First-principles data

Crystal & Space group & System & Theory & Remark & Result & observed \\
\hline
Al3CuNiPt & P4mm, no. 99 & - & MACE-MPA-0 (machine-learned potential) & - & shear modulus (Hill average) 43.63 GPa; Young's modulus (Hill average) 120.3 GPa; elastic constant C11 190.5 GPa; elastic constant C12 149.1 GPa; elastic constant C13 157.9 GPa; elastic constant C33 179.4 GPa & - \\
BiS2Ti & P-6m2, no. 187 & with the lattice vectors of TiBiSe2 & r2SCAN meta-GGA & - & density of states within about 0.2 eV of the Fermi level 0.305 states/eV per atom; mean Fermi velocity 7.038 10⁵ m/s; spin polarisation near the Fermi level 29.36 %; largest spin moment on one atom 0.714 μB & - \\
NiAs-type AlAs & P63/mmc & -2.4% biaxial strain in the (0001) plane & r2SCAN meta-GGA & - & volume 18 Å³ per atom & unstrained AlAs (F-43m): volume 22.67 Å³/atom (diffraction) \\
Ag2HfSeTe2 & Cmc2_1, no. 36 & - & DFT (PBEsol) & without LO-TO splitting & highest zone-center phonon 222 cm⁻¹ & - \\
Ru3Ta & P6_3/mmc, no. 194 & - & r2SCAN meta-GGA & - & calculated band gap 0.0 eV & - \\
1T-SiTe2 & P-3m1, no. 164 & - & optB88-vdW & - & volume 29 Å³ per atom & - \\
BeHgMgS3 & Imm2, no. 44 & -4.5% biaxial strain parallel to (001) & r2SCAN meta-GGA & - & calculated band gap 1.9 eV & - \\
CdTa2O6 & C2/m & - & r2SCAN+D3(BJ) & - & volume 13 Å³ per atom & - \\
CsGaHg2Se4 & I222, no. 23 & - & DFT-LDA & - & volume 30 Å³ per atom & - \\
Ga2SiZr & P4/mmm, no. 123 & - & DFT (PBEsol) & - & calculated band gap 0.0 eV & - \\
MgCu2GeSe3Te & Cm & - & HSE06 hybrid DFT & - & formation energy -0.6 eV per atom & - \\
GeHf2O8Sn & Cmmm, no. 65 & - & PET-OMAD-S (machine-learned potential) & - & bulk modulus 211 GPa & - \\
Hf2Mn & I4/mmm & on the lattice of Ta2Mn & DFT (PBEsol) & without LO-TO splitting & highest zone-center phonon 232 cm⁻¹ & - \\
HfIn3Ti2 & P-3m1, no. 164 & - & PET-OMat-S (machine-learned potential) & - & lowest optical phonon at the zone centre (negative if imaginary) 50.90 cm⁻¹ & - \\
CoGeMn2 & F-43m, no. 216 & - & HSE06 hybrid DFT & doubtful: the run may have ended in a false, metastable or unconverged electronic or spin state & density of states within about 0.2 eV of the Fermi level 0.164 states/eV per atom; spin polarisation near the Fermi level 65.79 %; largest spin moment on one atom 3.984 μB & - \\
K2AgNbO4 & I-4 & - & HISS+SOC & - & calculated smallest direct gap 5.005 eV & - \\
AgCdCuGeSSe3 & P1, no. 1 & - & DFT (PBEsol) & - & volume 23 Å³ per atom & - \\
CdHg4SSe4 & I-4m2, no. 119 & - & DFT (PBEsol) & - & shear modulus (Hill average) 14.70 GPa; Young's modulus (Hill average) 40.38 GPa; elastic constant C11 78.93 GPa; elastic constant C12 33.15 GPa; elastic constant C13 47.83 GPa; elastic constant C33 63.31 GPa & - \\
MgSmZn & P-62m, no. 189 & - & DFT (PBEsol) & - & magnetic moment 2.1 μB per atom & - \\
F6Rb2Zn & Fm-3m, no. 225 & - & HSE06 hybrid DFT & doubtful: the run may have ended in a false, metastable or unconverged electronic or spin state; without LO-TO splitting & highest zone-center phonon 485 cm⁻¹ & - \\
Mg2Nb2Ti & I4/mmm & - & r2SCAN meta-GGA & - & formation energy 0.1 eV per atom & - \\
C4CdHgN4S4 & I-4, no. 82 & - & DFT (PBEsol) & doubtful: two programs disagree under PBEsol & volume 21 Å³ per atom & - \\
CuInPd2 & P4/mmm, no. 123 & - & PET-OMAD-S (machine-learned potential) & - & volume 15 Å³ per atom & - \\
HfPdGe2 & P4/mmm & - & r2SCAN meta-GGA & - & calculated band gap 0.0 eV & - \\